Simulation summary

* Ba2TaO3N (I4mm): r²SCAN+rVV10 theoretical least direct gap 2.06 eV
* Hg3ScOF7 (P3m1): GW (G₀W₀@r²SCAN) theoretical band gap 3.51 eV
* Y$_{3}$H$_{4}$Cl$_{2}$ (P$\bar{3}$m1): PBE theoretical band gap 0.00 eV
* Th$_{2}$PaPt$_{4}$ (P$\bar{1}$): r2SCAN formation energy -1.21 eV/atom
* RbAu (P-1): r2SCAN net magnetic moment 0.00 μB/atom
* CaPO$_{3}$ (C2/m): r2SCAN volume 13.2 Å³/atom
* CaCuGa (Imm2): r2SCAN phonon-limited resistivity at 300 K 24.3 μΩ cm
* YSiB$_{3}$O$_{8}$ (P2$_{1}$/c): r2SCAN formation energy -2.98 eV/atom
* La$_{2}$Cu$_{2}$Pb (P4/mbm): r2SCAN formation energy -0.40 eV/atom
* PtTlBi (F$\bar{4}$3m), wavelength: 633, thickness: 10: PBEsol chroma C* 17, share of sunlight that a flat surface absorbs 31 %, transmittance of daylight through a film 10 nm thick 28 %, width of the hyperbolic range of photon energy 0.00 eV, contrast of the reflectance between polarisations at 633 nm 0 points, mean absorption of a small sphere in water from 400 to 700 nm 21.3 μm² per μm³
* KNb$_{3}$O$_{7}$ (I$\bar{4}$m2): r2SCAN least plasma energy over polarisations 0.60 eV, share of sunlight that a flat surface absorbs 52 %, transmittance of daylight through a film 200 nm thick 21 %
* HfNb2H4 (I41/a): r2SCAN root-mean-square Fermi velocity 3.62 10⁵ m/s, ratio of the middle to the lowest plasma frequency 1.2
* SrGeN$_{2}$ (R$\bar{3}$m): HSE06 with spin-orbit coupling theoretical band gap 2.14 eV
* Cs$_{2}$Nb$_{3}$ReO$_{12}$ (R3m): r2SCAN net magnetic moment 0.00 μB/atom
* CsSrBr$_{3}$ (Pnma): r2SCAN volume 41.1 Å³/atom
* Li2LaAl4 (R-3m): PBEsol volume 19.6 Å³/atom
* LiBi$_{3}$ (P4/mmm): r²SCAN+rVV10 volume 28.6 Å³/atom
* LiInSe2 (R-3m): G0W0 with spin-orbit coupling theoretical band gap 1.93 eV; vs measured: LiInSe2 (Pna21): band gap = 2.86 eV
* RhO$_{2}$ (P4$_{2}$/mnm): r2SCAN formation energy -0.96 eV/atom; vs measured: formation enthalpy = -245 kJ/mol (extrapolated from measurements at 850 to 1,050 K, at 298 K, from a solid-state electrochemical cell's emf)
* YC$_{2}$ (C2/m): isotropic Eliashberg theory in r²SCAN superconducting temperature by isotropic Eliashberg theory in r2SCAN 0.0 K; vs measured: YC2 (CaC2 type, I4/mmm): superconducting temperature = 3.88 K (approximate, earlier report)
* K$_{2}$Ag$_{3}$BH$_{4}$ (P3): r2SCAN density 3.57 g/cm³, energy above competing phases 40 meV/atom, cohesive energy 2.82 eV/atom, states at Fermi level 0.15 per eV per atom
* cinnabar-type HgO (P3$_{1}$21): rev-vdW-DF2 net magnetic moment 0.00 μB/atom
* Zr$_{3}$GeO$_{8}$ (I$\bar{4}$2m): r2SCAN formation energy -3.27 eV/atom
* antiperovskite Sc$_{3}$InN: PBEsol phonon-limited resistivity at 300 K along the best direction 19.54 μΩ cm, ratio of the highest to the lowest resistivity by direction 1.00, phonon-limited resistivity at 77 K by Ziman's formula 1.46 μΩ cm, rise of the phonon-limited resistivity with temperature at 300 K 0.43 % per K, Drude lifetime of the electrons at 300 K 28.4 fs, plasma energy in PBEsol 2.97 eV
* KBa$_{4}$Nb$_{3}$S$_{12}$ (P$\bar{1}$): r²SCAN+rVV10 volume 31.0 Å³/atom
* YCoNi$_{2}$B$_{2}$ (Cmmm): r2SCAN net magnetic moment 0.00 μB/atom
* ScTiAl$_{6}$ (Fm$\bar{3}$m): r2SCAN formation energy -0.44 eV/atom
* zircon-type LuPO$_{4}$, gap: G0W0: the Bethe-Salpeter equation (on r²SCAN's bands) binding energy of the lowest singlet exciton by the Bethe-Salpeter equation 2.643 eV, separation of the lowest singlet from the first that isn't dark 0.000 meV, height of the lowest singlet exciton above the lowest triplet 451.6 meV
* Pd3CuH2 (P-4m2): isotropic Eliashberg theory in PBEsol superconducting temperature by isotropic Eliashberg theory 0.0 K
* Sr$_{2}$ZnAs$_{2}$ (Pmmn): a calculation of effective masses (r²SCAN on HSE06's structure, without spin-orbit coupling) mean hole mass 0.29 mₑ, density-of-states mass of the electrons 0.39 mₑ, electron mass in the lightest direction 0.11 mₑ, electron mass in the heaviest direction 1.01 mₑ, electrons' distance to the next band at their edge 0.55 eV, density-of-states mass of the holes 0.49 mₑ
* NaMgAs (P4/nmm): a calculation of effective masses (r²SCAN on HSE06's structure, without spin-orbit coupling) mean hole mass 0.67 mₑ, density-of-states mass of the electrons 0.17 mₑ, electron mass in the lightest direction 0.14 mₑ, electron mass in the heaviest direction 0.26 mₑ, electrons' distance to the next band at their edge 0.51 eV, density-of-states mass of the holes 3.28 mₑ
* MgIr$_{2}$ (P6$_{3}$/mmc): PBEsol, at 300 K with vibrations volume at 300 K with vibrations by PBEsol 16.14 Å³ per atom; vs measured: volume = 16.17 Å³/atom (diffraction)